Task: estimate the GGA-PBEsol result for Ag$_2$Cu$_3$Al$_3$ (C2/m) (4 GPa).
Answer: D(E) averaged from about 0.2 eV below to about 0.2 eV above E$_F$ 0.221 states/eV per atom

Task: estimate the GGA-PBE result for SnSi$_5$C$_4$Ge$_2$ (P3m1).
Answer: D(E) averaged from about 0.4 eV below to about 0.4 eV above E$_F$ 0.178 states/eV per atom

Task: estimate the vdW-DF-cx result for SrGa$_2$Se$_4$ (Cccm).
Answer: calculated E$_g$ 1.8 eV

Q: What does GGA-PBE give for Nb$_2$CoAlS$_2$ (Pm) (-1.5% axial strain along [100] at fixed cross-section)?
A: The average nearest-neighbor distance is 2.341 Å, the minimum first-shell distance around Nb is 2.451 Å and the maximum distance from Nb to its first-shell neighbors is 2.779 Å.

Q: What does AM05 give for Ta$_3$VC$_2$ (P6$_3$/mmc)?
A: The calculated E$_g$ is 0.0 eV.

Q: What does MACE-MPA-0 (machine-learned potential) give for BiScO3 (P4mm)?
A: The V/N is 15 Å³ per atom.
As measured, BiScO3 (C2) has a volume of 13.73 Å³/atom (diffraction).

Q: What does revTPSS give for hexagonal CoS?
A: The D(E) averaged from about 0.2 eV below to about 0.2 eV above E$_F$ is 0.739 states/eV per atom and the avg. Fermi velocity v$_F$ is 2.845 10⁵ m/s.

Task: estimate the GGA-PBE result for 2H-AlN (under uniaxial strain of +1% in the [11$\bar{2}$0] direction).
Answer: elastic strain energy 1.009 meV/atom and σ$_{uniaxial}$ (tensile > 0) 3.114 GPa

Q: What does r2SCAN meta-GGA give for Sr$_2$ZrNbO$_6$ (P4/mmm) (keeping the Sr$_2$TiNbO$_6$ lattice)?
A: The D(E) averaged from about 0.2 eV below to about 0.2 eV above E$_F$ is 0.196 states/eV per atom.

Task: estimate the GFN1-xTB (tight binding) result for TaNb$_3$S$_8$ (P2/m) (under biaxial strain of +0.75% in the (001) plane) (remark: doubtful: this method may have relaxed the cell to another structure than the given one).
Answer: V/N 17 Å³ per atom

Q: What does SCAN give for Ge$_2$VSbTe$_5$ (P3m1) (under biaxial strain of -2.25% in the (0001) plane)?
A: The total magnetic moment per atom is 0.2 μ_B/atom.

Task: estimate the PBE+D3(BJ) result for Al$_4$Se$_3$S (P3m1).
Answer: m$_e$* 0.48 mₑ

Q: What does GGA-PBE give for infinite-layer CaCuO$_2$?
A: The V/N is 12 Å³ per atom.

Q: What does SevenNet-0 (machine-learned potential) give for SbB5P6 (Amm2) (remark: doubtful: it includes the strain energy of another functional's geometry)?
A: The formation enthalpy is 0.4 eV per atom.

Q: What does B3LYP give for GaSbBN3 (P3m1)?
A: The calculated E$_g$ is 0.0 eV.

Q: What does B3LYP give for Al4PSb2As (Pmm2)?
A: The calculated direct band gap is 1.932 eV.

Q: What does TASK give for MgZnSSe (P3m1)?
A: The harmonic average of the effective mass of holes over crystal directions is 0.725 mₑ.

Task: estimate the GLLB-SC result for BAs (P$\bar{6}$m2).
Answer: calculated E$_g$ 1.0 eV
In experiments on BAs (cubic, F-43m), the band gap is 1.81 eV.

Task: estimate the GGA-PBE result for Hf$_4$ZrC$_4$O (R3m) (under uniaxial strain of -0.8% in the [1$\bar{1}$00] direction).
Answer: lattice parameter a 3.274 Å, cell length c 40.24 Å, mass per unit volume 11.54 g/cm^3, average nearest-neighbor distance 2.274 Å, minimum first-shell distance around Hf 2.223 Å and maximum distance from Hf to its first-shell neighbors 2.385 Å

Q: What does r2SCAN meta-GGA give for Cd$_3$Se$_2$Te (P6$_3$mc)?
A: The energy per atom referenced to the P3m1-ordered phase with 33% unlike pairs is 0.007 meV/atom.

Q: What does r2SCAN+D3(BJ) give for RuO$_4$ (C2/c) (4 GPa)?
A: The maximum distance from O to its first-shell neighbors is 1.686 Å and the relative volume change is -13.48 %.

Q: What does HSE06 hybrid DFT give for BaSc$_2$TiO$_6$ (Imm2)?
A: The calculated E$_g$ is 4.4 eV.

Task: estimate the SevenNet-0 (machine-learned potential) result for PdSn$_4$ (Ccce).
Answer: formation enthalpy -0.3 eV per atom
In experiments on it, the formation enthalpy is -135 kJ/mol.

Q: What does DFT-LDA give for VNbN$_2$ (P$\bar{3}$m1) (remark: without LO-TO splitting)?
A: The highest phonon wavenumber at q = 0 (without LO–TO splitting) is 623 cm-1.

Task: estimate the GGA-PBE result for FePd (P6$_3$/mmc).
Answer: total magnetic moment per atom 1.6 μ_B/atom
In experiments on FePd (disordered fcc, Fm-3m), the saturation moment per atom is 1.5 μB (298 K, atomically disordered).

Q: What does GGA-PBE give for rock-salt TiN?
A: The mass per unit volume is 5.365 g/cm^3, the average nearest-neighbor distance is 2.123 Å, the lattice parameter a is 4.247 Å and the mean distance d$_{avg}$ of the 6 nearest atoms from the Ti site is 2.123 Å.
Measurements on TiN (Fm-3m) find a density of 5.43 g/cm³ (theoretical (fully dense) value) and a = 4.235 Å (NaCl type).

Task: estimate the r2SCAN meta-GGA result for AgIn (P3m1) (under biaxial strain of +0.8% in the (0001) plane).
Answer: lattice parameter a 3.245 Å, cell length c 18.53 Å, mass per unit volume 8.754 g/cm^3, average nearest-neighbor distance 2.930 Å, minimum first-shell distance around In 2.949 Å and maximum distance from In to its first-shell neighbors 3.245 Å

Q: What does GGA-PBE give for Sr$_2$CrVO$_6$ (Fm$\bar{3}$m)?
A: The total magnetic moment per atom is 0.3 μ_B/atom.

Q: What does PBE+U give for GdPt$_3$In$_5$Ga (Pmmn)?
A: The V/N is 22 Å³ per atom.

Task: estimate the DFT-LDA result for zinc-blende GaP.
Answer: V/N 20 Å³ per atom
In the lab, it shows a volume of 20.24 Å³/atom (diffraction).

Task: estimate the GGA-PBE result for HfPd$_5$ (F$\bar{4}$3m).
Answer: D(E) averaged from about 0.2 eV below to about 0.2 eV above E$_F$ 0.711 states/eV per atom

Task: estimate the PET-OMat-S (machine-learned potential) result for TiV$_2$WN$_4$ (Pmm2).
Answer: formation enthalpy -1.2 eV per atom